Calculated properties

| Compound | Space group | System | Theory | Remark | Result | experiment |
|---|---|---|---|---|---|---|
| platinum | - | - | DFT-r2SCAN | - | elastic modulus C44 60.18 GPa; Voigt-Reuss-Hill Poisson ratio ν_VRH 0.408; aggregate compressional wave velocity V_P 4.033 km s⁻¹; transverse acoustic velocity v_T in polycrystalline form 1.587 km s⁻¹; θ_D^el 215.5 K | C44 76.5 GPa (single crystal, 300 K), Poisson's ratio 0.396 (fcc, 298 K, annealed), longitudinal speed of sound 3.96 km/s (298 K), transverse speed of sound 1.69 km/s (fcc), Debye temperature 225 K (fcc, 298 K) |
| GaAl2B3P6 | P3m1 | - | MACE-MPA-0 (machine-learned potential) | - | elastic modulus C44 37.72 GPa; Voigt-Reuss-Hill Poisson ratio ν_VRH 0.294; empirically estimated Vickers hardness 6.264 GPa; aggregate compressional wave velocity V_P 6.927 km s⁻¹; transverse acoustic velocity v_T in polycrystalline form 3.739 km s⁻¹; θ_D^el 493.6 K | - |
| rhombohedral SnSi3 | R-3m | - | DFT (LDA) | - | elastic modulus C44 42.52 GPa; Voigt-Reuss-Hill Poisson ratio ν_VRH 0.251; empirically estimated Vickers hardness 7.083 GPa; aggregate compressional wave velocity V_P 6.169 km s⁻¹; transverse acoustic velocity v_T in polycrystalline form 3.555 km s⁻¹; θ_D^el 415.0 K | - |
| hexagonal InTl3C3 | P-6m2 | - | PET-MAD-S 1.6 (machine-learned potential) | - | elastic modulus C44 14.38 GPa | - |
| tetragonal MgAu6Zn | P4/mmm | - | PET-OMAD-S (machine-learned potential) | - | elastic modulus C44 31.00 GPa; Voigt-Reuss-Hill Poisson ratio ν_VRH 0.411; aggregate compressional wave velocity V_P 3.291 km s⁻¹; transverse acoustic velocity v_T in polycrystalline form 1.279 km s⁻¹; θ_D^el 169.8 K | - |
| trigonal MgCdHgS3 | P3m1 | - | PET-OMAD-S (machine-learned potential) | - | elastic modulus C44 13.46 GPa; Voigt-Reuss-Hill Poisson ratio ν_VRH 0.378; aggregate compressional wave velocity V_P 3.963 km s⁻¹; transverse acoustic velocity v_T in polycrystalline form 1.754 km s⁻¹; θ_D^el 203.9 K | - |
| cubic rubidium | Im-3m | - | revPBE | - | elastic modulus C44 1.79 GPa; Voigt-Reuss-Hill Poisson ratio ν_VRH 0.348 | C44 1.71 GPa (cubic, single crystal, 170 K), Poisson's ratio 0.292 (bcc) |
| tetragonal In3PAs2 | I-4m2 | - | optB88-vdW | doubtful | elastic modulus C44 30.70 GPa; Voigt-Reuss-Hill Poisson ratio ν_VRH 0.304; empirically estimated Vickers hardness 3.478 GPa; aggregate compressional wave velocity V_P 4.037 km s⁻¹; transverse acoustic velocity v_T in polycrystalline form 2.140 km s⁻¹; θ_D^el 232.0 K | - |
| Hf3In2Ga3 | P-6m2 | - | PET-OMat-S (machine-learned potential) | - | elastic modulus C44 40.47 GPa | - |
| trigonal Ga3Al2InN3P3 | P31m | - | PET-MAD-S 1.6 (machine-learned potential) | - | elastic modulus C44 52.18 GPa; Voigt-Reuss-Hill Poisson ratio ν_VRH 0.269; empirically estimated Vickers hardness 9.533 GPa; aggregate compressional wave velocity V_P 6.683 km s⁻¹; transverse acoustic velocity v_T in polycrystalline form 3.755 km s⁻¹; θ_D^el 495.2 K | - |
| tetragonal YFe2Si2 | I4/mmm | - | PET-MAD-S 1.6 (machine-learned potential) | - | elastic modulus C44 74.94 GPa; Voigt-Reuss-Hill Poisson ratio ν_VRH 0.266; aggregate compressional wave velocity V_P 6.326 km s⁻¹; transverse acoustic velocity v_T in polycrystalline form 3.574 km s⁻¹; θ_D^el 482.7 K | - |
| Cu2SSe | P3m1 | - | MACE-MPA-0 (machine-learned potential) | - | elastic modulus C44 15.37 GPa | - |
| tetragonal Be3MnCoZn3 | P-4m2 | - | MACE-MPA-0 (machine-learned potential) | - | elastic modulus C44 98.27 GPa | - |
| FePt2Ni | P3m1 | - | PET-OMat-S (machine-learned potential) | - | elastic modulus C44 42.52 GPa; Voigt-Reuss-Hill Poisson ratio ν_VRH 0.351; aggregate compressional wave velocity V_P 4.429 km s⁻¹; transverse acoustic velocity v_T in polycrystalline form 2.120 km s⁻¹; θ_D^el 296.1 K | - |
| trigonal InGaN2 | P3m1 | - | CHGNet 0.3.0 (machine-learned potential) | - | elastic modulus C44 35.00 GPa; Voigt-Reuss-Hill Poisson ratio ν_VRH 0.355; empirically estimated Vickers hardness 6.137 GPa; aggregate compressional wave velocity V_P 5.321 km s⁻¹; transverse acoustic velocity v_T in polycrystalline form 2.522 km s⁻¹; θ_D^el 352.1 K | - |
| trigonal Al2Co | P-3m1 | - | RPBE | - | elastic modulus C44 25.40 GPa | - |
| tetragonal tantalum phosphide | I4_1md | - | DFT-PBE | - | elastic modulus C44 115.0 GPa; Voigt-Reuss-Hill Poisson ratio ν_VRH 0.255; aggregate compressional wave velocity V_P 5.732 km s⁻¹; transverse acoustic velocity v_T in polycrystalline form 3.285 km s⁻¹; θ_D^el 432.6 K | - |
| YAlAs2 | P4/mmm | on the lattice of ScAlAs2 | PET-OMat-S (machine-learned potential) | - | elastic modulus C44 15.30 GPa; Voigt-Reuss-Hill Poisson ratio ν_VRH 0.333 | - |
| rhombohedral Ga5AsSb4 | R3m | - | PET-MAD-S 1.6 (machine-learned potential) | - | elastic modulus C44 28.65 GPa | - |
| cubic iron | Fm-3m | - | DFT (LDA) | - | elastic modulus C44 289.1 GPa | - |
| CsCl-type VMn | - | - | DFT-PBE | - | elastic modulus C44 85.75 GPa; Voigt-Reuss-Hill Poisson ratio ν_VRH 0.292; aggregate compressional wave velocity V_P 7.331 km s⁻¹; transverse acoustic velocity v_T in polycrystalline form 3.975 km s⁻¹; θ_D^el 577.4 K | - |
| rock-salt tantalum carbide | Fm-3m | - | DFT-PBEsol | - | elastic modulus C44 183.8 GPa; Voigt-Reuss-Hill Poisson ratio ν_VRH 0.226; aggregate compressional wave velocity V_P 6.692 km s⁻¹; transverse acoustic velocity v_T in polycrystalline form 3.983 km s⁻¹; θ_D^el 591.3 K | C44 190 GPa (B1, single crystal, neutron data), Poisson's ratio 0.24 (face centered cubic), Debye temperature 573 K (from elastic constants, per gram-atom basis, average or preferred value) |
| hexagonal WMo3N4 | P-6m2 | - | MACE-MPA-0 (machine-learned potential) | - | elastic modulus C44 194.9 GPa; Voigt-Reuss-Hill Poisson ratio ν_VRH 0.289; aggregate compressional wave velocity V_P 8.026 km s⁻¹; transverse acoustic velocity v_T in polycrystalline form 4.370 km s⁻¹; θ_D^el 675.0 K | - |
| Zn3SSeTe | P3m1 | - | Stillinger-Weber (force field) | - | elastic modulus C44 29.73 GPa; Voigt-Reuss-Hill Poisson ratio ν_VRH 0.323; aggregate compressional wave velocity V_P 5.272 km s⁻¹; transverse acoustic velocity v_T in polycrystalline form 2.693 km s⁻¹; θ_D^el 311.9 K | - |
| tetragonal SrMnSn2 | I4/mmm | - | MACE-MPA-0 (machine-learned potential) | not the ground state | elastic modulus C44 17.56 GPa; Voigt-Reuss-Hill Poisson ratio ν_VRH 0.305; aggregate compressional wave velocity V_P 3.130 km s⁻¹; transverse acoustic velocity v_T in polycrystalline form 1.657 km s⁻¹; θ_D^el 180.2 K | - |
| tetragonal Cu2Co2N | P4/mmm | - | PET-OMat-S (machine-learned potential) | - | elastic modulus C44 64.40 GPa; Voigt-Reuss-Hill Poisson ratio ν_VRH 0.333; aggregate compressional wave velocity V_P 5.698 km s⁻¹; transverse acoustic velocity v_T in polycrystalline form 2.849 km s⁻¹; θ_D^el 429.2 K | - |
| rhombohedral Al5P3As2 | R3m | - | GFN1-xTB (tight binding) | - | elastic modulus C44 29.68 GPa | - |
| cubic perovskite rubidium lead iodide | - | - | DFT (LDA) | - | elastic modulus C44 2.88 GPa; Voigt-Reuss-Hill Poisson ratio ν_VRH 0.331; aggregate compressional wave velocity V_P 2.491 km s⁻¹; transverse acoustic velocity v_T in polycrystalline form 1.253 km s⁻¹; θ_D^el 116.8 K | - |
| Mg2CdHg2Se5 | I-4m2 | - | MACE-MPA-0 (machine-learned potential) | - | elastic modulus C44 21.61 GPa; Voigt-Reuss-Hill Poisson ratio ν_VRH 0.340; aggregate compressional wave velocity V_P 3.316 km s⁻¹; transverse acoustic velocity v_T in polycrystalline form 1.632 km s⁻¹; θ_D^el 176.8 K | - |
| Cs4MnNi3F12 | R-3m | - | PET-OMat-S (machine-learned potential) | - | elastic modulus C44 20.20 GPa; Voigt-Reuss-Hill Poisson ratio ν_VRH 0.292; aggregate compressional wave velocity V_P 4.018 km s⁻¹; transverse acoustic velocity v_T in polycrystalline form 2.178 km s⁻¹; θ_D^el 282.0 K | - |
| In2TeSe | R3m | - | PBE+D3(BJ) | - | elastic modulus C44 11.07 GPa; Voigt-Reuss-Hill Poisson ratio ν_VRH 0.260 | - |
| trigonal CdZnSSe | P3m1 | - | PET-OMat-S (machine-learned potential) | - | elastic modulus C44 18.75 GPa; Voigt-Reuss-Hill Poisson ratio ν_VRH 0.324; aggregate compressional wave velocity V_P 4.076 km s⁻¹; transverse acoustic velocity v_T in polycrystalline form 2.081 km s⁻¹; θ_D^el 237.8 K | - |